lithium gallium oxide in P4/mmm, No. 123, +0.8% uniaxial strain along [001]
functional: GW (G0W0@PBEsol)
calculated band gap: 3.39 eV
measured: unstrained LiGaO2 (orthorhombic, Pna21): band gap 5.6 eV

TaSiC2 in P3m1, No. 156
functional: DFT (LDA)
volume: 11.9 Å³/atom

Ta2SnMnO8 in C2/m, No. 12, +2.4% biaxial strain in the (100) plane
functional: B3LYP
magnetic moment: 0.42 μB/atom

NiIr2Fe in P-6m2, No. 187, on the lattice of FeCo2Ni
functional: DFT-PBE
density of states within about 0.2 eV of the Fermi level: 1.109 states/eV per atom
mean Fermi velocity: 3.656 10⁵ m/s

Ti4Si3Ge in P2/m, No. 10, +1.2% biaxial strain in the (001) plane
functional: DFT-PBEsol
volume: 14.8 Å³/atom

Sn4S7Se in R3m, No. 160
functional: DFT-PBE
electron effective mass: 0.43 m_e

hafnium zirconate in Cmmm, No. 65
functional: MACE-MPA-0+D3(BJ) (machine-learned potential)
energy relative to the Pmmn structure: 19.52 meV/atom

MgZn2S3 in Cm, Imm2 order
functional: DFT-r2SCAN
calculated band gap: 3.11 eV

WHfN2 in P-6m2, No. 187, on the lattice of TiWN2
functional: DFT-PBEsol
mean distance to the nearest neighbour: 2.123 Å
mean distance from the Hf site to its 6 nearest neighbours: 2.218 Å

Cu11Ag3Ir2 in P3m1, No. 156
functional: DFT-PBE
remark: doubtful: it includes the strain energy of another functional's geometry
formation energy: 0.16 eV/atom

2H-LiNbS2 in P63/mmc, -3.6% uniaxial strain along [11-20]
functional: DFT-PBE
volume: 15.7 Å³/atom
measured: unstrained LiNbS2 (P63/mmc): volume 15.49 Å³/atom (diffraction)

AlMg in R-3m, No. 166, +1.5% uniaxial strain along [1-100], other dimensions held
functional: DFT-PBE
density of states within about 0.2 eV of the Fermi level: 0.384 states/eV per atom
mean Fermi velocity: 12.76 10⁵ m/s
energy relative to the unstrained cell: 1.251 meV/atom
uniaxial stress, positive in tension: 1.311 GPa

Cu2ZnPbS4 in I-4
functional: DFT (LDA)
formation energy: -0.46 eV/atom

germanium monophosphide, free-standing 2D crystal, -1% biaxial strain in its plane
functional: DFT (LDA)
ionization potential: 5.82 eV

orthorhombic SnTi3, +1% biaxial strain in the (010) plane
functional: MACE-MPA-0 (machine-learned potential)
volume: 18.0 Å³/atom

TaVC2 in R-3m, No. 166
functional: MS2
density of states within about 0.2 eV of the Fermi level: 0.404 states/eV per atom
mean Fermi velocity: 5.037 10⁵ m/s

potassium tetrafluorogallate in I-4m2, No. 119
functional: DFT-PBEsol
volume: 15.8 Å³/atom
measured: KGaF4 (Pnma): volume 14.56 Å³/atom (diffraction)

Hf2Si2SO7 in Cm
functional: DFT-r2SCAN
formation energy: -3.08 eV/atom

HfZrSi2O8 in I-4m2, at 6 GPa
functional: HSE06@PBE
calculated smallest direct gap: 7.568 eV

RuTiO3 in R3c, No. 161
functional: DFT (LDA)
calculated smallest direct gap: 0.437 eV

Cd4SSe2Te in Pmm2, No. 25
functional: r2SCAN+rVV10
remark: doubtful: it includes the strain energy of another functional's geometry
formation energy: -0.58 eV/atom

TiHfS4 in P-3m1, No. 164, -1.2% uniaxial strain along [0001]
functional: r2SCAN+rVV10
calculated smallest direct gap: 0.645 eV

Zr3Si3N8 in R3, No. 146
functional: TPSS
volume: 11.9 Å³/atom

AgAlSb4O12 in P2/m
functional: DFT-PBEsol
lattice constant a: 4.494 Å
lattice constant b: 9.121 Å
lattice constant c: 5.219 Å
density: 6.319 g/cm³
mean distance to the nearest neighbour: 2.000 Å
β of the conventional cell: 91.04 °

Ga2Al3As3Sb2 in R3m
functional: DFT-PBEsol
volume: 25.2 Å³/atom

ZnCdSSe in Pmm2, No. 25
functional: PBE0@PBE
calculated band gap: 2.51 eV
measured: Cd0.5Zn0.5S0.5Se0.5 (wurtzite, P63mc): band gap 2.45 eV (film, 300 K, optical transmission)

K3IBr2 in P-3m1, No. 164
functional: DFT (LDA)
bulk modulus: 18 GPa

ZrTiN2 in P4/mmm, +2.4% biaxial strain in the (001) plane
functional: PW91
density of states within about 0.2 eV of the Fermi level: 0.447 states/eV per atom
mean Fermi velocity: 6.897 10⁵ m/s

Al2CS in R-3m, No. 166, +1% uniaxial strain along [1-100], other dimensions held
functional: DFT-PBE
density of states within about 0.2 eV of the Fermi level: 0.037 states/eV per atom
energy relative to the unstrained cell: 1.278 meV/atom
uniaxial stress, positive in tension: 3.411 GPa

SnSi3Ge4 in Amm2, No. 38, -2.4% biaxial strain in the (010) plane
functional: mBJ
calculated band gap: 0.22 eV

AlGa2Sb3 in Imm2, No. 44
functional: MACE-MPA-0 (machine-learned potential)
remark: without LO-TO splitting
highest zone-center phonon: 282 cm-1

Zn2CaP2 in P-3m1, No. 164, -2% biaxial strain in the (0001) plane
functional: DFT (LDA)
hole mass (harmonic mean over directions): 0.207 m_e
energy relative to the unstrained cell: 9.222 meV/atom
mean in-plane stress, positive in tension: -4.270 GPa